Calculated properties

DFT (PBEsol) predicts that CdIn2SiO6 in R3, rhombohedral ((0001) in-plane biaxial strain of +2.25%) has a static dielectric constant of 16.3.
DFT (PBEsol) predicts that TiSiC2 in P-4m2, tetragonal (uniaxially strained by -2% along [001]) (remark: without LO-TO splitting) has a highest zone-center phonon of 806 cm⁻¹.
r2SCAN meta-GGA gives Cs6B2SO5 in Pm, monoclinic a highest zone-centre vibration of the computed cell of 1329 cm⁻¹ and an energy of mixing from Cs3BO3 and Cs3BS3 in the P63/m structure of 2.685 meV/atom.
r2SCAN meta-GGA predicts that Zn5HgS2Te4 in P3m1 has a formation energy of -0.55 eV per atom.
DFT (PBEsol) gives TaNi6Sn in P4/mmm, tetragonal ((110) in-plane biaxial strain of +1%) (remark: without LO-TO splitting) a highest zone-center phonon of 256 cm⁻¹.
HSE06 hybrid DFT predicts that BaCu2Ni in R3m, rhombohedral has a lowest optical phonon at the zone centre (negative if imaginary) of 42.48 cm⁻¹.
r2SCAN meta-GGA gives zircon lutetium orthovanadate ((001) in-plane biaxial strain of +0.8%) (remark: without LO-TO splitting) a highest zone-center phonon of 913 cm⁻¹. Experiment gives unstrained LuVO4 (I41/amd) a highest zone-centre phonon of 900 cm⁻¹ (single crystal, polarized micro-Raman spectroscopy).
DFT (PBEsol) gives FrBiF6 in R-3, rhombohedral a bulk modulus of 9 GPa.
HSE06 hybrid DFT predicts that antiperovskite Sc3AlC in Pm-3m has a volume of 18.2 Å³ per atom.
DFT (PBEsol) gives W2NbC2Si in Cm, monoclinic (remark: without LO-TO splitting) a highest zone-center phonon of 647 cm⁻¹.
r²SCAN+D3(BJ) predicts that TiTeS2 in Pmn21 has a volume of 21.0 Å³ per atom.
r2SCAN meta-GGA gives ordered Sr0.5Ca0.5O2 in C2, monoclinic ((001) in-plane biaxial strain of -1.5%) (remark: without LO-TO splitting) a highest zone-center phonon of 900 cm⁻¹.
PET-OMAD-S (machine-learned potential) gives InAl2P2Bi in P3m1, trigonal a volume of 24.8 Å³ per atom.
HSEsol gives Ag2ZnSiO4 in I-4, tetragonal an electron effective mass of 0.35 electron masses.
DFT (PBEsol) gives LaYSbSe in P2/m a volume of 28.3 Å³ per atom.
HSE06+D3(BJ) predicts that aluminium sulfide in C2/m, monoclinic (-3% (001) biaxial strain, out-of-plane dimension fixed) has a calculated band gap of 3.19 eV. When unstrained Al2S3 (P61) is measured, the band gap is 4.1 eV.